Simulation summary

In experiments on MgCu2SiSe4 (Pmn21), a = 7.953, b = 6.797, c = 6.507 Å (293 K, diffraction, on the paper's own axes). In experiments on unstrained MgCu2SiSe4 (orthorhombic, Pmn21), the density is 4.676 g/cm³ (single crystal, calculated from X-ray cell). wurtz-stannite MgCu2SiSe4 (uniaxial strain ε = +1% along [010]) was studied in HSE06, where its unit-cell edge length a equals 7.946 Å, its cell parameter along the b axis equals 6.899 Å, its cell parameter along the c axis equals 6.524 Å, its ρ equals 4.600 g cm⁻³, its mean NN distance equals 2.358 Å and its shortest Se–neighbor distance in the first coordination shell equals 2.286 Å.
Within r2SCAN, TiCu2Al [P4/mmm] is found to have a unit-cell edge length a of 2.858 Å, a cell parameter along the c axis of 6.633 Å, a ρ of 6.191 g cm⁻³ and a mean NN distance of 2.573 Å.
Within r²SCAN+D3(BJ), C4H16Cl6N2Pt [Immm] (uniaxial strain ε = -0.8% along [100]) is found to have a unit-cell edge length a of 6.897 Å, a cell parameter along the b axis of 9.946 Å, a cell parameter along the c axis of 11.18 Å, a ρ of 2.164 g cm⁻³, a mean NN distance of 1.375 Å and a shortest Pt–neighbor distance in the first coordination shell of 2.333 Å.
WFeB2 [Pnma] (uniaxial strain ε = +2% along [001]) was studied in r2SCAN, where its unit-cell edge length a equals 5.204 Å, its cell parameter along the b axis equals 3.162 Å, its cell parameter along the c axis equals 8.965 Å, its ρ equals 11.77 g cm⁻³, its mean NN distance equals 1.976 Å and its shortest Fe–neighbor distance in the first coordination shell equals 2.020 Å.
In the lab, Sr3SiO (Pnma) shows a = 7.117 Å (structure determination, on the paper's own axes). Within r2SCAN, Sr3SiO [Pnma] is found to have a unit-cell edge length a of 7.153 Å, a cell parameter along the b axis of 10.11 Å, a cell parameter along the c axis of 7.131 Å, a ρ of 3.954 g cm⁻³, a mean NN distance of 2.688 Å and a shortest Sr–neighbor distance in the first coordination shell of 2.562 Å.
Within r2SCAN, Sc4PAsBi2 [P2/m] is found to have a unit-cell edge length a of 6.897 Å, a cell parameter along the b axis of 3.984 Å, a cell parameter along the c axis of 7.125 Å, a ρ of 6.307 g cm⁻³, a mean NN distance of 2.783 Å and a β (conventional cell) of 108.9 °.
As measured, WCl6 (rhombohedral, R-3) at ambient pressure has a density of 3.52 g/cm³ (298 K). As measured, WCl6 (α, R-3) at ambient pressure has a = 6.088, c = 16.68 Å. alpha-WCl6 (under 1.5 GPa pressure) was studied in HSE06+D3, where its unit-cell edge length a equals 6.013 Å, its cell parameter along the c axis equals 16.48 Å, its ρ equals 3.829 g cm⁻³, its mean NN distance equals 2.274 Å, its shortest Cl–neighbor distance in the first coordination shell equals 2.274 Å and its largest Cl–ligand distance in the first coordination shell equals 2.274 Å.
Zr3Co2Cu3 [P-62m] was studied in r2SCAN, where its unit-cell edge length a equals 6.661 Å, its cell parameter along the c axis equals 3.248 Å, its ρ equals 7.746 g cm⁻³, its mean NN distance equals 2.585 Å, its shortest Co–neighbor distance in the first coordination shell equals 2.585 Å and its largest Co–ligand distance in the first coordination shell equals 2.660 Å.
Ag3In2 [P-3m1] was studied in PBEsol, where its unit-cell edge length a equals 4.593 Å, its cell parameter along the c axis equals 5.606 Å, its ρ equals 8.971 g cm⁻³ and its mean NN distance equals 2.790 Å.
Experiment gives CS2 (phase not stated) a density of 1.5539 g/cm³ (157.5 K). Within HSE06+D3, CS2 [Pnma] is found to have a unit-cell edge length a of 8.940 Å, a cell parameter along the b axis of 6.871 Å, a cell parameter along the c axis of 5.823 Å, a ρ of 1.414 g cm⁻³, a mean NN distance of 1.542 Å and a shortest S–neighbor distance in the first coordination shell of 1.542 Å.
Within r2SCAN, ordered Mg0.5Cd0.5O [Pmmn] is found to have a unit-cell edge length a of 3.119 Å, a cell parameter along the b axis of 4.513 Å, a cell parameter along the c axis of 6.426 Å, a ρ of 6.195 g cm⁻³ and a mean NN distance of 2.143 Å.
Within r2SCAN, InGa4As3Sb2 [R3m] is found to have a unit-cell edge length a of 4.207 Å, a cell parameter along the c axis of 51.57 Å, a ρ of 5.433 g cm⁻³ and a mean NN distance of 2.532 Å.
Sr2TaNbN2O4 [P4cc] (under 7.5 GPa pressure) was studied in HSE06, where its unit-cell edge length a equals 5.508 Å, its cell parameter along the c axis equals 8.319 Å, its ρ equals 7.121 g cm⁻³, its mean NN distance equals 2.040 Å, its shortest N–neighbor distance in the first coordination shell equals 1.818 Å and its largest N–ligand distance in the first coordination shell equals 1.876 Å.
Measurements on unstrained Ti2Cu3 (I4/mmm) find a = 3.13, c = 13.95 Å. Ti2Cu3 [I4/mmm] (-0.5% equibiaxial strain in (001)) was studied in PBEsol, where its unit-cell edge length a equals 3.075 Å, its cell parameter along the c axis equals 14.10 Å, its ρ equals 7.134 g cm⁻³, its mean NN distance equals 2.568 Å, its shortest Cu–neighbor distance in the first coordination shell equals 2.507 Å and its largest Cu–ligand distance in the first coordination shell equals 3.075 Å.
Within r2SCAN, Ta2RuSi2 [P4/mbm] is found to have a unit-cell edge length a of 6.062 Å, a cell parameter along the c axis of 4.074 Å, a ρ of 11.52 g cm⁻³ and a mean NN distance of 2.478 Å.
Experimentally, NbIr3 (L12, Pm-3m) has a density of 18.8 g/cm³. NbIr3 [P63/mmc] was studied in r2SCAN, where its unit-cell edge length a equals 5.544 Å, its cell parameter along the c axis equals 4.455 Å, its ρ equals 18.75 g cm⁻³ and its mean NN distance equals 2.735 Å.
Within r²SCAN+D3(BJ), C2N2O6S2 [C2/c] is found to have a unit-cell edge length a of 6.762 Å, a cell parameter along the b axis of 7.857 Å, a cell parameter along the c axis of 11.62 Å, a ρ of 2.295 g cm⁻³, a mean NN distance of 1.351 Å and a β (conventional cell) of 96.07 °.
IrTl2BiO8 [Cmmm] was studied in r2SCAN, where its unit-cell edge length a equals 6.916 Å, its cell parameter along the b axis equals 7.157 Å, its cell parameter along the c axis equals 6.632 Å, its ρ equals 9.488 g cm⁻³ and its mean NN distance equals 2.029 Å.
Experimentally, TaTe2 (C2/m) has a = 14.76, b = 3.63, c = 9.32 Å (X-ray diffraction at room temperature, on the paper's own axes). Experimentally, TaTe2 (C2/m) at ambient pressure has a density of 9.4 g/cm³. 1T'-TaTe2 [C2/m] (under 3 GPa pressure) was studied in r²SCAN+D3(BJ), where its unit-cell edge length a equals 14.36 Å, its cell parameter along the b axis equals 3.613 Å, its cell parameter along the c axis equals 9.189 Å, its ρ equals 9.690 g cm⁻³, its mean NN distance equals 2.721 Å and its shortest Ta–neighbor distance in the first coordination shell equals 2.651 Å.
LiOsI6 [R-3m] (under 1 GPa pressure) was studied in r2SCAN, where its unit-cell edge length a equals 7.524 Å, its cell parameter along the c axis equals 20.51 Å, its ρ equals 4.748 g cm⁻³, its mean NN distance equals 2.857 Å and its mean first-shell distance at the I site equals 2.666 Å.
Within r2SCAN, Ba3SiO [Imma] is found to have a unit-cell edge length a of 7.559 Å, a cell parameter along the b axis of 10.77 Å, a cell parameter along the c axis of 7.570 Å, a ρ of 4.915 g cm⁻³ and a mean NN distance of 2.832 Å.
Na2CN2 [C2/m] was studied in HSE06, where its unit-cell edge length a equals 5.020 Å, its cell parameter along the b axis equals 4.989 Å, its cell parameter along the c axis equals 5.617 Å, its ρ equals 2.174 g cm⁻³, its mean NN distance equals 1.701 Å and its β (conventional cell) equals 110.9 °.
InGa4P2As3 [Imm2] (uniaxial strain ε = -1% along [010]) was studied in HSE06, where its unit-cell edge length a equals 4.000 Å, its cell parameter along the b axis equals 19.89 Å, its cell parameter along the c axis equals 5.681 Å, its ρ equals 5.000 g cm⁻³, its mean NN distance equals 2.414 Å and its shortest As–neighbor distance in the first coordination shell equals 2.442 Å.
Pt3SSe3Te2 [Cm] (-1% biaxial strain in the (001) plane) was studied in PBEsol, where its unit-cell edge length a equals 19.64 Å, its cell parameter along the b axis equals 3.788 Å, its cell parameter along the c axis equals 5.067 Å, its ρ equals 9.774 g cm⁻³, its mean NN distance equals 2.506 Å and its shortest S–neighbor distance in the first coordination shell equals 2.374 Å.